DFT results

[HISS+SOC] ScMo5 (P4/mmm): density of states within about 0.2 eV of the Fermi level = 0.616 states/eV per atom
[PET-OMAD-S (machine-learned potential)] Ba2AuO2F (R-3m): volume = 22.1 Å³ per atom
[PBEsol] V2CSi (Pmn2_1): energy of formation = -0.41 eV per atom
[r2SCAN] Zn2SiO4-III (Pnma), under biaxial strain of +1% in the (010) plane: volume = 12.5 Å³ per atom [observed: unstrained Zn2SiO4 (R-3): volume = 12.42 Å³/atom (diffraction)]
[r2SCAN] GaAl4As5 (R3m): hole mass (harmonic mean over directions) = 0.235 m_e
[r2SCANh] Cu2CdGeSeS3 (P1): energy of mixing from Cu2CdGeSe4 and Cu2CdGeS4 in the I-4 structure = 3.772 meV/atom
[PBEsol] MgAs2S6 (C2/m): density = 3.148 g/cm³, mean distance to the nearest neighbour = 2.228 Å, lattice constant a = 11.79 Å, lattice constant b = 3.660 Å, lattice constant c = 9.654 Å, β of the conventional cell = 111.8 °
[PET-OMat-S (machine-learned potential)] Y3PdCd2 (P4/mmm): volume = 24.7 Å³ per atom
[HSE06] Ca2ZrSnN4 (P2/m), at 4 GPa: lattice constant a = 5.683 Å, lattice constant b = 3.262 Å, lattice constant c = 5.877 Å, density = 5.602 g/cm³, mean distance to the nearest neighbour = 2.275 Å
[sX-LDA] TaAl2 (P4/mmm): calculated band gap = 0.00 eV
[HSE12s] anti-CdCl2-type Y2C, +1.6% (0001) biaxial strain, out-of-plane dimension fixed: lowest optical phonon at the zone centre (negative if imaginary) = 126.2 cm⁻¹
[r2SCAN-L] VFeCoZn (F-43m): calculated band gap = 0.00 eV